Compound  Symmetry  Functional  Remark  Result  observed
CaPdGeSi2  I4mm  PBEsol  -  lowest optical phonon frequency at Γ (imaginary shown as negative) 96.36 cm^-1  -
MgSc₂SeSTe₂  P1  r²SCAN  -  harmonic average of the effective mass of holes over crystal directions 1.552 m0  -
InGa$_2$Al$_3$P$_6$  Pmm2  PBEsol  without LO-TO splitting  highest optical phonon frequency at Γ 446 cm^-1  -
n = 2 Ruddlesden–Popper Sr$_3$Ti$_2$O$_7$  -  PET-OMat-S (machine-learned potential)  -  atomic volume 13.3 Å³/atom  volume 12.92 Å³/atom (diffraction)
TaIr$_5$Al$_4$  P4/mmm  PET-OMAD-S (machine-learned potential)  -  ΔE$_f$ -0.87 eV atom⁻¹  -
ordered CdS$_{0.75}$Te$_{0.25}$  P3m1  HLE16  -  computed minimum direct band gap 1.130 eV  -
K$_2$SbO$_3$F  I4mm  SevenNet-0 (machine-learned potential)  -  polycrystalline shear modulus in the Voigt-Reuss-Hill approximation 37.39 GPa; isotropic Young's modulus in the Voigt–Reuss–Hill (VRH) scheme 94.24 GPa; C11 164.1 GPa; C12 35.33 GPa; C13 33.81 GPa; C33 84.28 GPa  -
ordered Mg$_{0.5}$Zn$_{0.5}$Se  P3m1  MVS  -  computed electronic band gap 3.08 eV  -
Ti$_3$Mo$_3$Al$_2$  Pmm2  HSE06  -  electronic DOS in a window of about ±0.2 eV centered on the Fermi energy 0.949 states/eV per atom  -
Ba$_3$ZnN$_2$O  P4/mmm  r²SCAN  -  atomic volume 22.1 Å³/atom  -
Zr$_3$Bi$_2$  R$\bar{3}$m  r2SCAN+rVV10  -  electronic DOS in a window of about ±0.2 eV centered on the Fermi energy 0.733 states/eV per atom  -
Au$_2$In$_7$Sn  P1  r²SCAN  -  maximum zone-centre phonon frequency ω$_{max}$ of the modelled cell 142.3 cm^-1  -